DFT results

rhombohedral WS2, under uniaxial strain of +0.5% in the [1-100] direction by r2SCAN+D3(BJ) → average volume per atom 18.0 Å³/atom; vs experiment: unstrained WS2 (R3m): volume 17.74 Å³/atom (diffraction)
MgCd3SeTe3 (P3m1) by HSE06 → theoretical VBM–CBM gap 1.44 eV
TiZnCu2S2Se2 (Fmm2, orthorhombic) by optB86b-vdW (remark: doubtful: it includes the strain energy of another functional's geometry) → E_f -0.70 eV per atom
FeNi3 (Pmmn, orthorhombic), -3% equibiaxial strain in (001) by LDA → mean density of states in a window of roughly ±0.2 eV centred on EF 0.769 states/eV per atom, spin polarization near the Fermi level -57.11 %, max. atomic spin moment ms 2.806 Bohr magnetons; vs experiment: unstrained FeNi3 (Cu3Au type, Pm-3m): ordered moment 2.99 μB (for Fe, ordered state)
CSe2 (Pnma, orthorhombic) by r2SCAN+rVV10 → a 8.619 Å, unit cell dimension b 6.734 Å, c 5.915 Å, ρ 3.288 g cm⁻³, average nearest-neighbor distance 1.693 Å, closest interatomic contact involving carbon 1.693 Å
C8H4N2S2 (P2_1/c, monoclinic), under 2 GPa pressure by r2SCAN+D3(BJ) → maximum distance from H to its first-shell neighbors 1.081 Å, volume change -9.865 %
ZrS3 (Cmcm, orthorhombic), under uniaxial strain of +1% in the [001] direction by MN12-SX → theoretical VBM–CBM gap 2.08 eV; vs experiment: unstrained ZrS3 (monoclinic, P21/m): optical gap 2.17 eV (single crystal, optical transmission)
SnSi6C2Ge5 (R3m, rhombohedral), under 1.5 GPa pressure by r²SCAN → volume change -1.525 %
Co3Ag2Cu2 (C2/m) by LDA → theoretical VBM–CBM gap 0.00 eV
CaLaPd2Pb2 (P-3m1) by PBEsol → E_f -0.66 eV per atom
Sn2SeTe (Pmn2_1, orthorhombic) by SCAN (remark: doubtful: it includes the strain energy of another functional's geometry) → E_f -0.29 eV per atom
Mn2P (I4/mcm, tetragonal) by r²SCAN → mean density of states in a window of roughly ±0.4 eV centred on EF 1.113 states/eV per atom